DFT results

PBEsol gives Th₃B₂C₃ (space group P2/m) a formation energy of -0.44 eV per atom.

MS2 predicts that MgGeO2 (space group Pm) (remark: doubtful: it includes the strain energy of another functional's geometry) has a formation energy of -1.74 eV per atom.

r2SCAN gives In₃Ga₃As₂P₄ (space group Cm) (remark: doubtful: it includes the strain energy of another functional's geometry) a formation energy of -0.40 eV per atom.

PBE+D3 gives ordered In₀.₂₅Ga₀.₂₅Al₀.₅Sb (space group Cm) (remark: doubtful: it includes the strain energy of another functional's geometry) a formation energy of -0.15 eV per atom.

WC predicts that rock-salt VC (space group Fm-3m) (remark: doubtful: it includes the strain energy of another functional's geometry) has a formation energy of -0.49 eV per atom. In experiments on it, the formation enthalpy is -102.6 kJ/mol (NaCl type).

RPBE predicts that Mn₂RuGe (space group Ama2) (remark: doubtful: it includes the strain energy of another functional's geometry) has a formation energy of -0.11 eV per atom.

PBEsol predicts that C54 TiSi2 (space group Fddd) (remark: doubtful: it includes the strain energy of another functional's geometry) has a formation energy of -0.66 eV per atom. As measured, it has a formation enthalpy of -170.9 kJ/mol (powder, high-temperature calorimetry).

PET-OMat-S (machine-learned potential) predicts that ScVSi₂ (space group Pmc2₁) has a formation energy of -0.53 eV per atom.

PET-MAD-S 1.6 (machine-learned potential) gives ScInN2 (space group P4/mmm) a formation energy of -1.05 eV per atom.

PBE+D3(BJ) gives a sheet of Sn3S3TeSe2 (remark: doubtful: it includes the strain energy of another functional's geometry) a formation energy of -0.29 eV per atom.

PBEsol gives YNi₂Rh₃ (space group Cmmm) a formation energy of -0.28 eV per atom.

PET-OMat-S (machine-learned potential) predicts that a nanosheet of SnBiSbTe₄ (space group R3m) (1 layer) (remark: doubtful: it includes the strain energy of another functional's geometry) has a formation energy of -0.21 eV per atom.

PBE gives Pt₄Ni₂CuAgAl₈ (space group Imm2) a formation energy of -0.67 eV per atom.

MS2 predicts that W₃VS₄Se₄ (space group P6̄m2) (remark: doubtful: it includes the strain energy of another functional's geometry) has a formation energy of -0.71 eV per atom.

SevenNet-0 (machine-learned potential) gives ordered Cs₂PbSn₀.₅Ge₀.₅I₆ (space group Pm) a formation energy of -1.13 eV per atom.

rev-vdW-DF2 predicts that ordered PtPdSe₃Te₀.₅S₀.₅ (space group P1) has a formation energy of -0.24 eV per atom.

PBEsol predicts that Hf₂Ta₃ (space group C2/m) (remark: doubtful: it includes the strain energy of another functional's geometry) has a formation energy of 0.11 eV per atom.

PET-OMat-S (machine-learned potential) gives CaPd₂P₂ (space group I4/mmm) a formation energy of -0.86 eV per atom.

rev-vdW-DF2 gives beta-Sn₃N₄ (remark: doubtful: it includes the strain energy of another functional's geometry) a formation energy of 0.34 eV per atom.

PET-OMat-S (machine-learned potential) gives Ti₂Mo₂CN (space group I4̄m2) a formation energy of -0.62 eV per atom.

MACE-MPA-0 (machine-learned potential) gives NaLiCO₃ (space group C2/m) a formation energy of -1.87 eV per atom.

PBE gives ordered Na₀.₅Li₀.₅Se₀.₅S₀.₅ (space group P3m1) a formation energy of -0.83 eV per atom.

rSCAN gives PbTi₃ (space group P6₃/mmc) (remark: doubtful: it includes the strain energy of another functional's geometry) a formation energy of -0.11 eV per atom.

MACE-MPA-0+D3(BJ) (machine-learned potential) predicts that ordered In₀.₅Al₁.₂₅Ga₀.₂₅O₃ (space group P1) has a formation energy of -2.68 eV per atom.